Simulation summary

Q: What does SevenNet-0 (machine-learned potential) give for As substituting for Si (next to 2 Ge, 3 Si, 2 V and 3 W) in VW2Ge3Si3 (space group Cm) (1 in 9)?
A: The substitution energy is 0.69 eV.

Task: estimate the DFT-PBEsol result for Cd2SnO4 (space group Pbam).
Answer: ΔE_f -1.40 eV/atom

Q: What does DFT-PBEsol give for the (001) surface of rock-salt PbSe (space group Fm-3m) (6.1 Å film)?
A: The E_surf is 0.20 J/m2.

Task: estimate the DFT (LDA) result for a neutral Br vacancy (4-fold site) in CsPb2Br5 (space group I4/mcm, tetragonal) (32-atom cell, from the pure elements).
Answer: defect formation energy 3.49 eV

Task: estimate the DFT-PBE result for the (11-20) surface of NiSe (space group R3m) (14.8 Å film) (remark: doubtful: it includes the strain energy of another functional's geometry).
Answer: E_surf 0.45 J/m2

Task: estimate the PBE+D4 result for the neutral Ga self-interstitial in Ga4SeS3 (space group Pm, monoclinic) (32-atom cell, from the pure elements) (remark: doubtful: it includes the strain energy of another functional's geometry).
Answer: defect formation energy 2.13 eV

Q: What does DFT-PBE give for a Sc2Al(11-20) slab (space group P63/mmc, hexagonal) (4.9 Å film)?
A: The average nearest-neighbor distance is 2.917 Å, the film thickness t from the outermost nuclear positions is 3.065 Å and the shortest nearest-neighbor distance is 2.895 Å.

Task: estimate the DFT (LDA) result for P incorporated on the O sublattice (next to 1 W) in WO3 (space group P4/nmm, tetragonal) (under -0.8% of biaxial strain in the (001) plane, 1 in 24).
Answer: substitution energy 6.97 eV

Task: estimate the DFT-PBEsol result for ZnCd3Se2S2 (space group Pm, monoclinic).
Answer: ρ 5.212 g/cc, average nearest-neighbor distance 2.464 Å, lattice constant a 6.728 Å, lattice constant b 4.099 Å, c-axis length 7.218 Å and β (conventional cell) 90.38 °

Experiment gives unstrained La2O3 (P-3m1) a band gap of 5.5 eV (optical edge).
Task: estimate the LDA (VWN) result for hexagonal La2O3 (under +1% of biaxial strain in the (0001) plane).
Answer: computed largest energy gap near the Fermi level 3.638 eV and computed energy separation between the highest filled and lowest empty states 3.638 eV

Experimentally, MoO3 (orthorhombic alpha-MoO3, Pnma) has a smallest direct gap of 3.2 eV (nanostructure, diffuse reflectance spectroscopy).
Task: estimate the DFT (LDA) result for an atomically thin sheet of molybdite (MoO3) (2 layers).
Answer: computed minimum direct energy gap 2.475 eV

Q: What does DFT-PBEsol give for a rutile VO2(001) slab (space group P42/mnm, tetragonal) (4.2 Å film)?
A: The average nearest-neighbor distance is 1.800 Å, the film thickness t from the outermost nuclear positions is 2.708 Å and the shortest nearest-neighbor distance is 1.792 Å.